compound  symmetry  system  expt.  theory  remark  result
Sc2GeN  P63/mmc  -  -  MACE-MPA-0 (machine-learned potential)  -  B0 116 GPa
FeZn2Al6  P-62m  -  -  HSE06  -  electronic density of states near the Fermi level (within about 0.2 eV) 0.293 states/eV per atom
Fe2Pd7  Fmmm  spins antiparallel between neighbouring (100) planes  -  r²SCAN  doubtful: it includes the strain energy of another functional's geometry  relative energy vs. the run started from ferromagnetic order 99.05 meV per Fe atom
Cu4ScInAl2S4Se4  C2  (100) in-plane biaxial strain of -2%  -  PBEsol  -  electron band mass 0.17 m_e
ordered Mg0.25Cd0.75Te  P-43m  -  -  LDA  -  theoretical minimum direct energy gap 0.910 eV
MnFe2Pt  I-4m2  -  -  LDA  not the ground state; doubtful  E_form -0.09 eV/atom
Ba3W2O9  R-3m  -  -  SOGGA11-X  -  theoretical energy gap 6.28 eV
LuV4Cu3O12  Im-3  -  -  PBEsol  doubtful  E_form -2.08 eV/atom
In2GaPAs2  Pm  -  -  r2SCAN+rVV10  doubtful: it includes the strain energy of another functional's geometry  E_form -0.35 eV/atom
SrTa4O11  P6322  -  volume 13.05 Å³/atom (295 K, diffraction)  PET-OMat-S (machine-learned potential)  -  V/N 13.5 Å³/atom
VMoCu14  Imm2  -  -  r²SCAN  -  V/N 12.0 Å³/atom
FeCuNi5  Imm2  -  -  SevenNet-0 (machine-learned potential)  -  B0 188 GPa
BaCaMnO4  Fmm2  -  -  PBEsol  doubtful: it relaxed to a cell whose proportions differ from the given one's by over 8%  V/N 12.9 Å³/atom
Mg3NiO4  Cmmm  -  -  PBEsol  doubtful  electron band mass 1.51 m_e
RbMg4PAs2  P4/mmm  -  -  PBEsol  -  V/N 24.9 Å³/atom
cubic cesium cadmium chloride  Pm-3m  -  CsCdCl3 (P63/mmc): optical gap 4.75 eV (optical absorption)  HSE06+D3(BJ)  -  theoretical minimum direct energy gap 3.717 eV